compound, symmetry, case, functional, remark, volume [Å^3/atom], measured
Cs₄HfSnCl₁₂, R3̄m, -, DFT-PBEsol, -, 30.7, -
cubic barium titanate, -, +0.5% axial strain in the [110] direction, PW91+U, -, 13.3, unstrained BaTiO3 (Pm-3m): volume = 12.86 Å³/atom (diffraction)
ordered W₀.₅Mo₀.₅SSe, P6̄m2, "(0001) biaxial strain, ε = +1.5%", GFN1-xTB (tight binding), doubtful: it relaxed to a cell whose proportions differ from the given one's by over 8%, 18.7, -
SnBi2Se2Te2, R3m, -, rev-vdW-DF2, -, 31.2, -
calcite calcium carbonate, R3̄c, P = 6 GPa, DFT-PBEsol, -, 11.4, CaCO3 (R-3c) at ambient pressure: volume = 12.24 Å³/atom (diffraction)
anti-Ruddlesden–Popper Ca₄As₂O, -, -, DFT (r2SCAN), -, 22.7, -
cesium lithium molybdate (CsLiMoO₄), F4̄3m, -, RPBE, -, 23.4, -
ordered Mg₀.₅Zn₀.₅Ga₂O₄, F4̄3m, "(110) biaxial strain, ε = -1.2%", GFN1-xTB (tight binding), -, 11.2, -